DFT results

formula & symmetry & system & method & result & observed \\
\hline
CdH2O2 & P-3m1 & Sb substituting for Cd, 1 in 9 & r2SCAN+rVV10 & a 3.564 Å; unit-cell edge length c 4.528 Å; mean dopant–neighbour distance over the 6 closest atoms 2.293 Å; ΔV/V (per-atom volumes) 2.540 % & - \\
monoclinic BiSb3S3Te3 & Cm, #8 & - & PBE+D3(BJ) & a 7.127 Å; b-axis length 4.114 Å; unit-cell edge length c 19.12 Å & - \\
SrIr2 & I41/amd & La substituting for Sr, under -1% of biaxial strain in the (001) plane, 12.5% La & PBEsol & a 5.354 Å; unit-cell edge length c 7.748 Å; mean dopant–neighbour distance over the 16 closest atoms 3.178 Å; ΔV/V (per-atom volumes) 0.103 % & - \\
trigonal ordered Ga0.5Al0.5N & P3m1, #156 & Mn incorporated on the Al sublattice (Mn_Al) (site 2 of 2), 12.5% Mn-doped, under +2% (0001) epitaxial strain & PBE & a 3.237 Å; unit-cell edge length c 10.16 Å; mean dopant–neighbour distance over the 4 closest atoms 1.996 Å; ΔV/V (per-atom volumes) -0.105 % & - \\
monoclinic ordered Ge1.5Si1.5N4 & Pm, #6 & - & LDA & a 7.797 Å; b-axis length 2.987 Å; unit-cell edge length c 7.822 Å & - \\
orthorhombic ordered Hf0.5Zr0.5O2 & Pban, #50 & Y incorporated on the Zr sublattice (Y_Zr), 1 in every 4 substituted & PBEsol & a 5.112 Å; b-axis length 5.151 Å; unit-cell edge length c 5.094 Å; mean dopant–neighbour distance over the 8 closest atoms 2.318 Å; ΔV/V (per-atom volumes) 2.121 % & - \\
LaPt5 & P6/mmm & Cu substituting for Pt (6-fold site), 3.33% Cu & PBE & a 5.448 Å; unit-cell edge length c 4.414 Å; mean dopant–neighbour distance over the 6 closest atoms 2.677 Å; ΔV/V (per-atom volumes) -0.438 % & - \\
orthorhombic ordered Hf0.25Ti0.75Si2 & C222, #21 & Ga incorporated on the Si sublattice (Ga_Si) (site 1 of 3), 1 in every 16 substituted & PBEsol & a 8.315 Å; b-axis length 8.640 Å; unit-cell edge length c 4.851 Å; mean dopant–neighbour distance over the 10 closest atoms 2.711 Å; ΔV/V (per-atom volumes) 1.057 % & - \\
monoclinic InGaAlN3 & Cm, #8 & S incorporated on the N sublattice (S_N) (next to 3 Ga and 3 In), 16.7% S-doped, under +1.5% (11-20) epitaxial strain & PBE & a 5.408 Å; b-axis length 3.224 Å; unit-cell edge length c 7.723 Å; mean dopant–neighbour distance over the 6 closest atoms 2.520 Å; ΔV/V (per-atom volumes) 5.583 % & - \\
rhombohedral copper chromium disulfide (CuCrS2) & R3m, #160 & Sn incorporated on the Cr sublattice (Sn_Cr), 1 in every 7 substituted & r2SCAN & a 3.572 Å; unit-cell edge length c 18.29 Å; mean dopant–neighbour distance over the 7 closest atoms 2.674 Å; ΔV/V (per-atom volumes) 3.157 % & - \\
cotunnite (lead chloride) & - & - & PBEsol & a 7.539 Å; b-axis length 4.482 Å; unit-cell edge length c 9.065 Å; mass density 6.030 g/cm^3; ⟨d_NN⟩ 2.846 Å; minimum nearest-neighbour distance 2.828 Å & a = 7.608, b = 4.525, c = 9.03 Å (diffraction, on the paper's own axes), density 5.9 g/cm³ (orthorhombic, 298 K) \\
orthorhombic IrNiGeSi & Pmm2, #25 & - & r2SCAN & a 2.974 Å; b-axis length 3.541 Å; unit-cell edge length c 5.022 Å; mass density 11.04 g/cm^3; ⟨d_NN⟩ 2.423 Å; minimum nearest-neighbour distance 2.394 Å & - \\
monoclinic ordered Cs0.25K0.75HgSb & P2/m, #10 & In incorporated on the Hg sublattice (In_Hg) (site 1 of 2), In doping level: 25% & PBE & a 8.463 Å; b-axis length 5.085 Å; unit-cell edge length c 10.75 Å; mean dopant–neighbour distance over the 3 closest atoms 2.877 Å; ΔV/V (per-atom volumes) 2.021 % & - \\
monoclinic ordered Sn0.1Si0.4Ge0.5 & Cm, #8 & B incorporated on the Si sublattice (B_Si) (site 4 of 4), 1 in every 12 substituted & PBEsol & a 6.840 Å; b-axis length 3.950 Å; unit-cell edge length c 16.50 Å; mean dopant–neighbour distance over the 4 closest atoms 2.146 Å; ΔV/V (per-atom volumes) -2.913 % & - \\
orthorhombic PdCoIr2Si8 & Cmmm, #65 & Fe incorporated on the Ir sublattice (Fe_Ir), 1 in every 4 substituted & LDA & a 7.894 Å; b-axis length 10.94 Å; unit-cell edge length c 3.896 Å; mean dopant–neighbour distance over the 8 closest atoms 2.302 Å; ΔV/V (per-atom volumes) -2.501 % & - \\
GaSe & P-6m2 & Fe substituting for Ga (site 2 of 2), 1 in 16 & r2SCAN+D3(BJ) & a 3.764 Å; unit-cell edge length c 15.88 Å; mean dopant–neighbour distance over the 4 closest atoms 2.425 Å; ΔV/V (per-atom volumes) -0.584 % & - \\